Simulation summary

AlBN₂ (space group P3m1), (0001) biaxial strain, ε = -1.5% by DFT-LDA → computed minimum direct band gap 5.202 eV
orthorhombic GeS (space group Pnma), +1.2% biaxial strain in the (100) plane by HSE06@PBE → computed minimum direct band gap 2.046 eV [measured: unstrained GeS (Pnma): smallest direct gap = 1.7 eV (single crystal, 20 K, photoreflectance)]
h-BN (space group P6₃/mmc), -0.8% [11̄00] uniaxial strain by HSEsol (remark: doubtful: the cell may not be fully relaxed) → computed minimum direct band gap 4.833 eV [measured: BN (hexagonal (h-BN), P63/mmc): smallest direct gap = 6.45 eV (film, doped, 300 K, photocurrent excitation spectroscopy)]
Mg₂Zn₂SSe₃ (space group P3m1), (0001) biaxial strain, ε = +1% by GLLB-SC → computed minimum direct band gap 3.247 eV
PbZrO₃ (space group P4mm), (001) biaxial strain, ε = -1.5% by HSE06@PBE → computed minimum direct band gap 3.921 eV
SnSi₂O₆ (space group C222), -2.4% [010] uniaxial strain by DFT (PBEsol) → computed minimum direct band gap 3.296 eV
rutile TiO₂ (space group P4₂/mnm), (001) biaxial strain, ε = +1.2% by r2SCAN meta-GGA → computed minimum direct band gap 2.386 eV [measured: unstrained TiO2 (rutile, P42/mnm): smallest direct gap = 3.2 eV]
Cu₂InGaO₄ (space group P3̄m1) by mBJ → computed minimum direct band gap 1.688 eV
ZnSe (space group P4/nmm) by DFT-LDA → computed minimum direct band gap 1.501 eV [measured: ZnSe (F-43m): band gap = 2.8 eV (0 K)]
GaAl₃N₄ (space group P3m1), +0.8% [0001] uniaxial strain by GW (G0W0@PBE) → computed minimum direct band gap 4.744 eV [measured: Al0.75Ga0.25N (alloy, wurtzite, P63mc): band gap = 5.25 eV (film, 300 K, deep-UV photoluminescence)]
InGaS₂ (space group P6̄m2), +1.5% [0001] uniaxial strain by DFT-LDA → computed minimum direct band gap 0.921 eV
MgSiO₃ ilmenite by HSEsol → computed minimum direct band gap 8.050 eV [measured: MgSiO3 (enstatite, Pbca): band gap = 8.8 eV (300 K, normal-incidence specular reflectance)]
orthorhombic tridymite (SiO₂) (space group C222₁), (001) biaxial strain, ε = -1.2% by HSE06@PBE → computed minimum direct band gap 7.407 eV [measured: unstrained SiO2 (P42/mnm): optical gap = 8.75 eV (single crystal, 290 K, optical absorption threshold)]
SiGe (space group Cm), -1.6% biaxial strain in the (001) plane by GFN1-xTB (tight binding) → computed minimum direct band gap 0.419 eV
Ge₂Si₃C₅ (space group P3m1), (0001) biaxial strain, ε = +1.5% by SCAN → computed minimum direct band gap 3.581 eV
BaSrTi₂O₆ (space group Pm) by GW (G0W0@PBE) → computed minimum direct band gap 4.175 eV [measured: BaSrTi2O6 (alloy, Pm-3m): smallest direct gap = 3.96 eV (film, optical transmittance)]